[PET-OMAD-S+D3(BJ) (machine-learned potential)] AgCN (space group R3m), +0.5% biaxial strain in the (11-20) plane (remark: doubtful: it relaxed to a cell whose proportions differ from the given one's by over 8%): average volume per atom = 16.0 A^3/atom
[DFT (LDA)] Cs₂InBiI₆ (space group R3) (remark: doubtful): average volume per atom = 44.1 A^3/atom
[DFT-PBEsol] RbLuO₂ (space group R3̄m): average volume per atom = 16.0 A^3/atom [measured: volume = 15.98 Å³/atom (diffraction)]
[DFT-PBEsol] Ca₃Ni₈In (space group R3m), external pressure of 5 GPa: average volume per atom = 13.8 A^3/atom
[GFN1-xTB (tight binding)] In6P4SbAs (space group C222): average volume per atom = 27.9 A^3/atom
[optPBE-vdW] InGa3Tl4Se8 (space group P3m1), +0.5% biaxial strain in the (0001) plane: average volume per atom = 30.3 A^3/atom
[DFT-PBEsol] AgAlSe2 (space group P-4m2) (remark: doubtful: it relaxed to a cell whose proportions differ from the given one's by over 8%): average volume per atom = 24.1 A^3/atom [measured: AgAlSe2 (I-42d): volume = 23.83 Å³/atom (diffraction)]
[DFT-r2SCAN] La2Ru3CoAl4 (space group P-4m2): average volume per atom = 18.8 A^3/atom
[DFT-PBEsol] AgCuAlInSe₄ (space group I4̄): average volume per atom = 24.1 A^3/atom
[DFT-PBEsol] La₆TiNbBi₁₀ (space group P3̄1m), (0001) in-plane biaxial strain of -1%: average volume per atom = 28.3 A^3/atom
[DFT-PBEsol] Hf₂HgC (space group Cmcm): average volume per atom = 16.5 A^3/atom
[MACE-MPA-0 (machine-learned potential)] SnGeO₄ (space group P2₁/c): average volume per atom = 11.1 A^3/atom